Crystal & Symmetry & System & expt. & Theory & Remark & Ionization energy [eV] \\
\hline
InGaAlAs3(010) surface & Cm & 8.3 Å film & - & PBEsol & - & 5.1 \\
zinc-blende SiGe(110) surface & - & 5.9 Å film, hydrogen-capped & - & PBEsol & - & 4.7 \\
yttrium orthoaluminate(11-20) surface & R-3c & 5.3 Å film & - & PBE & - & 6.4 \\
Al2Si2O7 & - & (001)-oriented film, about 9 Å thick (on the ordered crystal's own axes), with Ga for the outermost Al & - & LDA & - & 7.1 \\
HfZrS6 & - & ultrathin sheet & - & PBE & - & 5.9 \\
CuPt-ordered Ga2PAs(11-20) surface & R3m & 8.0 Å film & - & WC & - & 5.2 \\
m-hafnium oxide(001) surface & - & 7.8 Å film & - & LAK & - & 7.6 \\
anti-CdCl2-type Cs2O & R-3m & (11-20) surface, 18.6 Å film & - & PBEsol+D3(BJ) & - & 2.2 \\
WMoSe3Te & C2/m & ultrathin sheet, 2 layers & - & HSE06 & - & 5.0 \\
zinc-blende GaN & F-43m & (110) surface, 11.1 Å film & GaN (P63mc): ionisation energy = 7.5 eV (p-type; sum of electron affinity and band gap) & PBEsol & - & 5.8 \\
lautite (CuAsS) & Pnma & (100) surface, 5.6 Å film & - & PBE+D3 & - & 4.5 \\
In3PAsSb(11-20) surface & P3m1 & 4.4 Å film & - & HSE03 & - & 5.4 \\
HfSn3S8 & C2/m & ultrathin sheet, 2 layers & - & PBE+D3(BJ) & - & 6.6 \\
zirconium titanate(010) surface & P21/m & 7.2 Å film & - & PBEsol & - & 7.1 \\
tantalum(V) nitride(001) surface & Cmcm & 5.2 Å film & Ta3N5 (orthorhombic, Cmcm): ionisation energy = 6.2 eV (nanostructure, UPS) & r2SCAN & - & 5.4 \\
Ge2CO2 & I-4m2 & ultrathin sheet, 1 layer & - & LDA & - & 7.9 \\
LiSbS2(001) surface & C2/c & 8.2 Å film & - & PBEsol & - & 4.5 \\
tungsten trisulfide & P4/ncc & ultrathin sheet, 2 layers & - & LDA & - & 6.0 \\
SrCaTi2O6(100) surface & I-42m & 10.9 Å film & - & PBEsol & - & 6.0 \\
alpha-cristobalite germanium dioxide(001) surface & P41212 & 7.2 Å film & - & PBE+D3(BJ) & - & 7.9 \\
GaAlP2(11-20) surface & P3m1 & 9.7 Å film & - & LDA & - & 5.8 \\
PbBr2 & P3m1 & sheet, 4 layers & - & rVV10 & doubtful & 6.9 \\
AlSc2N3(001) surface & I4/mmm & 6.5 Å film & - & PBE & - & 3.0 \\
lanthanum tantalate(010) surface & P2/c & 17.0 Å film & - & PBEsol & - & 6.8 \\
CuPt-ordered Ga2AsSb & R3m & (11-20) surface, 4.2 Å film & - & revPBE & - & 4.8 \\
In2GaAs3(11-20) surface & P3m1 & 8.4 Å film & - & PBEsol & - & 5.0 \\
magnesium oxide(110) surface & - & 10.4 Å film & MgO (Fm-3m): ionisation energy = 6.7 eV (MIES) & RPBE+D3 & - & 4.5 \\
Ga3As2Sb & Imm2 & (010) surface, 18.5 Å film & - & BLYP+D3(BJ) & - & 4.2 \\
wurtzite magnesium telluride(10-10) surface & P63mc & 4.0 Å film & - & r2SCAN & - & 6.1 \\
w-BN & P63mc & (11-20) surface, 7.6 Å film & - & HSE03 & - & 7.4 \\
SnSi3(110) surface & C2/m & 11.6 Å film, hydrogen-capped & - & LDA & - & 4.9 \\
3R-WS2 & R3m & sheet, 1 layer & WS2 (R3m): ionisation energy = 5.74 eV (film, 1 layer) & r2SCAN+D3(BJ)-ATM & - & 5.9 \\